With DFT-PBEsol, we obtain for Ta₈ZrNb₃ (C2/m, #12) an electronic DOS in a window of about ±0.4 eV centered on the Fermi energy of 1.380 states/eV per atom, a Voigt–Reuss–Hill shear modulus of 51.66 GPa, a Hill-averaged Young's modulus of 141.8 GPa, a Γ-point frequency of the computational cell's topmost phonon branch of 191.2 cm⁻¹, an enthalpy of mixing ΔH_mix from the I4/mmm end members Ta₂Nb and Ta₂Zr of 16.20 meV per atom and a Poisson's ratio (Hill) of 0.373. As measured, MnGa4 (Im-3m) has an ordered moment of 0.8 μB (cubic PtHg4 type, for Mn, 1.5 K, neutron powder diffraction). With r2SCAN+rVV10, we obtain for MnGa₄ (Im-3m, #229) an electronic DOS in a window of about ±0.4 eV centered on the Fermi energy of 0.242 states/eV per atom and a maximum site-projected spin moment of 1.926 μB. Calculations on Ag₄Au₂In (Cm, #8) with vdW-DF2 yield an electronic DOS in a window of about ±0.4 eV centered on the Fermi energy of 0.304 states/eV per atom. Calculations on Mn₂AlSi (Immm, #71) with DFT-PBEsol yield an electronic DOS in a window of about ±0.4 eV centered on the Fermi energy of 0.607 states/eV per atom, a near-EF spin polarization of -40.29 % and a maximum site-projected spin moment of 1.984 μB.